Computed values

Q: What does r²SCAN give for Zr$_3$GeO (Cmcm)?
A: The volume is 16.8 Å³/atom.

Task: estimate the r²SCAN result for LaPtP (I4$_1$md).
Answer: volume 21.2 Å³/atom

Q: What does r2SCAN+rVV10 give for Tl3Ce3ZrSe8 (R-3m)?
A: The volume is 31.7 Å³/atom.

Q: What does r²SCAN give for NiCuP (P4/nmm)?
A: The volume is 12.0 Å³/atom.

Q: What does r2SCAN+rVV10 give for Cs$_2$NaYbI$_6$ (Fm$\bar{3}$m)?
A: The volume is 43.8 Å³/atom.

Q: What does r²SCAN give for Y$_8$CoGa$_3$ (P6$_3$mc)?
A: The volume is 25.4 Å³/atom.

Task: estimate the r²SCAN result for NaNpWO$_4$(SO$_4$) (C2).
Answer: volume 13.0 Å³/atom

Task: estimate the r2SCAN+rVV10 result for Rb$_8$SnO$_6$ (P6$_3$cm).
Answer: volume 23.7 Å³/atom

Task: estimate the r²SCAN result for Mg$_3$In$_5$ (Cm).
Answer: volume 24.3 Å³/atom

Task: estimate the r²SCAN result for RaAl$_4$ (I4/mmm).
Answer: volume 24.7 Å³/atom

Task: estimate the r²SCAN result for K3Na2LiTeO6 (Cc).
Answer: volume 14.3 Å³/atom
Measurements on K3Na2LiTeO6 (Cc) find a volume of 14.36 Å³/atom (diffraction).

Task: estimate the r²SCAN result for Sr$_2$LaCu$_4$O$_8$ (Cmmm).
Answer: volume 13.2 Å³/atom